Computed values

Formula & Symmetry & Case & Functional & Remark & Calculated smallest direct gap [eV] & measured \\
\hline
trigonal AgRbCl2 & #164 & constrained to the RbAgBr2 lattice & PBE+D3(BJ) & - & 2.402 & - \\
GeSiO4 & Cmmm & - & DFT-HSE06 & - & 5.457 & - \\
orthorhombic Zr2SrPbO6 & #38 & constrained to the BaSrZr2O6 lattice & HSE06@PBE & - & 5.028 & - \\
monoclinic ordered Hf0.5Zr0.5O2 & #12 & - & HSE06@PBE & - & 5.486 & - \\
SrBaHf2O6 & P4/mmm & - & DFT-PBE & - & 4.085 & - \\
trigonal SnPb2S3 & #164 & - & DFT-HSE06 & - & 0.525 & - \\
monoclinic SnSi2O6 & #5 & - & PBE0@PBE & - & 6.209 & - \\
hexagonal Ga3NSe3 & #189 & - & rVV10 & - & 1.240 & - \\
B-alpha SnCsI3 & - & uniaxial ε_[001] = +1.6%, ε⊥ = 0 & DFT-PBEsol & doubtful: the gap is so narrow that the bands may be crossed or inverted & 0.124 & - \\
PbSO4 & - & nanosheet, constrained to the SnSO4 lattice & DFT-PBEsol & - & 4.354 & - \\
trigonal Se & #152 & uniaxial ε_[0001] = +2%, ε⊥ = 0 & r2SCAN+D3(BJ) & - & 0.519 & unstrained Se (P3221): smallest direct gap = 1.95 eV (at an unstated temperature) \\
GeHf5N8 & R-3m & - & HSE06@PBE & - & 1.798 & - \\
cubic WO3 & #221 & - & DFT-PBEsol & - & 1.616 & WO3 (P21/c): smallest direct gap = 3.5 eV (direct optical gap, photoelectrochemical) \\
tetragonal Ti2HfSr3O9 & #123 & -1% equibiaxial strain in (100) & DFT-r2SCAN & - & 2.577 & - \\
GaAs & - & +1% equibiaxial strain in (110) & GW (G₀W₀@PBE) & - & 0.789 & unstrained GaAs (cubic, F-43m): band gap = 1.42 eV (direct) \\
monoclinic Sn2ZrGeSi2N8 & #6 & ε_[001] = -3%, uniaxial & DFT (LDA) & - & 1.637 & - \\
Hg3S2Te & C2 & - & GW (G₀W₀@PBE) & - & 1.192 & - \\
FeSeS & Pmn21 & +2.4% biaxial strain in the (100) plane, other dimensions held & TPSS & - & 1.084 & - \\
MoSeTe & - & nanosheet, uniaxial ε = -3% along the shortest lattice translation & HSE06@PBE & - & 1.961 & - \\
cubic Sc2O3 & - & - & DFT-r2SCAN & - & 4.454 & band gap = 6.3 eV (bixbyite) \\
tetragonal VAlO4 & #88 & - & DFT-HSE06 & - & 3.548 & - \\
tetragonal GeZrO4 & #115 & - & DFT-PBE & - & 1.156 & - \\
monoclinic GaAsP2Se6 & #4 & under biaxial strain of +2% in the (100) plane, other dimensions fixed & PBE0@PBE & - & 1.796 & - \\
AlF3 & Pm-3m & -1.5% uniaxial strain along [001] & HSE06@PBE & - & 10.88 & unstrained AlF3 (R-3c): band gap = 11.0 eV (approximate value) \\